{"compound": "WHfO4(010)", "space_group": "#65", "system": "13.9 Å thick film", "method": "WC", "density of states N(E) averaged over approximately EF ± 0.2 eV [states/eV per atom]": 0.630}
{"compound": "alpha-quartz SiO2(0001)", "system": "5.5 Å thick film", "lab value": "SiO2 (quartz, P3121): mean surface energy 0.78 J/m² (powder)", "method": "PBE+D3(BJ)", "remark": "doubtful: it includes the strain energy of another functional's geometry", "surface formation energy [J m⁻²]": 2.35}
{"compound": "TaBiN2S", "space_group": "#187", "system": "Pb on the Bi site, doped with 16.7% lead", "method": "r2SCAN", "lattice parameter a [angstrom]": 3.598, "unit-cell edge length c [angstrom]": 13.99, "⟨d⟩ from the doped site to its 3 NNs [angstrom]": 2.516, "ΔV/V (per-atom volumes) [%]": 0.326}
{"compound": "CdH2O2", "space_group": "#164", "system": "free-standing 2D crystal, 3-layer stack", "lab value": "CdH2O2 (P-3m1): band gap 4.45 eV (nanostructure, 40 nm, optical absorption)", "method": "LDA", "computed energy gap [eV]": 1.76}
{"compound": "Au2InGa2", "space_group": "P63/mmc", "system": "Cd substituting for Ga, 25% Cd", "method": "PBEsol", "density of states N(E) averaged over approximately EF ± 0.4 eV [states/eV per atom]": 0.346}
{"compound": "BaCO3(11-20)", "space_group": "#160", "system": "8.1 Å thick film", "method": "HSE06@PBE", "computed energy gap [eV]": 5.45}
{"compound": "Si2GeN4", "space_group": "P21/m", "system": "O substituting for N (site 2 of 4), 1 in 16", "method": "PBE+D3", "computed width of the largest electronic gap close to EF [eV]": 1.933, "computed energy gap between occupied and unoccupied states [eV]": 0.086}
{"compound": "Al3GaAs3Sb(010)", "space_group": "#8", "system": "4.1 Å thick film", "method": "LDA", "IP [eV]": 5.57}
{"compound": "c-BP(110)", "system": "12.8 Å thick film", "method": "PBEsol", "surface formation energy [J m⁻²]": 2.21}
{"compound": "Al2TiZrSb2", "space_group": "#22", "system": "neutral Ti on the Sb site, simulation box of 36 atoms", "method": "LDA", "density of states N(E) averaged over approximately EF ± 0.4 eV [states/eV per atom]": 0.583}
{"compound": "AlNi(10-10)", "space_group": "#166", "system": "6.2 Å thick film", "lab value": "AlNi (Pm-3m): work function 4.8 eV (single crystal, (110) face)", "method": "PBEsol", "vacuum work function [eV]": 4.38}
{"compound": "MgCu2-type Au2Na", "system": "Pt on the Au site, doped with 25% platinum", "method": "RPBE", "density of states N(E) averaged over approximately EF ± 0.4 eV [states/eV per atom]": 0.275}
{"compound": "IrLaSi3", "space_group": "#107", "system": "Pd on the Ir site, site fraction 1/5", "method": "r2SCAN", "lattice parameter a [angstrom]": 4.302, "unit-cell edge length c [angstrom]": 9.826, "⟨d⟩ from the doped site to its 5 NNs [angstrom]": 2.446, "ΔV/V (per-atom volumes) [%]": 0.265}
{"compound": "Ga2InScSe6", "space_group": "#164", "method": "r2SCAN", "lattice parameter a [angstrom]": 3.947, "unit-cell edge length c [angstrom]": 18.44}
{"compound": "Ga3Al3As5Sb", "space_group": "P3m1", "system": "neutral Ga vacancy (site 3 of 3), 36-atom cell, from the pure elements", "method": "PBE+D3(BJ)", "remark": "doubtful: it includes the strain energy of another functional's geometry", "defect formation energy [eV]": 3.48}
{"compound": "GeSb2Se2Te2", "space_group": "#160", "system": "free-standing 2D crystal, number of layers: 1", "method": "LDA", "remark": "doubtful", "EA [eV]": 4.42}
{"compound": "SnGe2CSi8", "space_group": "#1", "method": "PET-OMAD-S (machine-learned potential)", "VRH shear modulus G [GPa]": 48.93, "E_Hill [GPa]": 123.8, "frequency of the highest optical mode at Γ in the computed cell [cm⁻¹]": 648.2, "enthalpy of mixing ΔH_mix from the P-1 end members SnGeSi4 and GeCSi4 [meV atom⁻¹]": 82.78, "Poisson's ratio νH in the Hill approximation": 0.265, "theoretical Vickers hardness (Hv, empirical model) [GPa]": 7.388}
{"compound": "ZnCl2", "space_group": "#166", "system": "free-standing 2D crystal, 3-layer stack", "method": "rev-vdW-DF2", "EA [eV]": 3.77}
{"compound": "ZrTe2", "space_group": "#12", "method": "LDA", "density of states N(E) averaged over approximately EF ± 0.4 eV [states/eV per atom]": 0.355}
{"compound": "Bi3SbTe6", "system": "neutral Te vacancy (site 5 of 6) in a sheet, simulation box of 20 atoms", "method": "PBE", "remark": "doubtful", "EA [eV]": 4.23}
{"compound": "alpha-GeSe", "space_group": "Pnma", "system": "sheet, 4 layers", "lab value": "GeSe (Pnma): smallest direct gap 1.52 eV (nanostructure, 4 layers, diffuse reflectance)", "method": "HSE06@PBE", "computed lowest direct bandgap [eV]": 1.371}
{"compound": "Ge2HfN4", "space_group": "#9", "system": "C on the N site (site 4 of 4), site fraction 1/16", "method": "r²SCAN+rVV10", "total magnetic moment per cell [μB]": 1, "max. atomic spin moment ms [μB]": 0.387}
{"compound": "CuInSn2O6", "space_group": "R3", "system": "neutral In vacancy, 40-atom cell", "method": "PBE", "density of states N(E) averaged over approximately EF ± 0.4 eV [states/eV per atom]": 0.352}
{"compound": "GeSi3O8", "space_group": "#65", "system": "neutral Si vacancy (site 1 of 2), simulation box of 24 atoms", "method": "PBE", "remark": "doubtful: the moment doesn't fit the electron count, so bands are partly filled on this k-mesh", "total magnetic moment per cell [μB]": 3.656, "max. atomic spin moment ms [μB]": 0.415}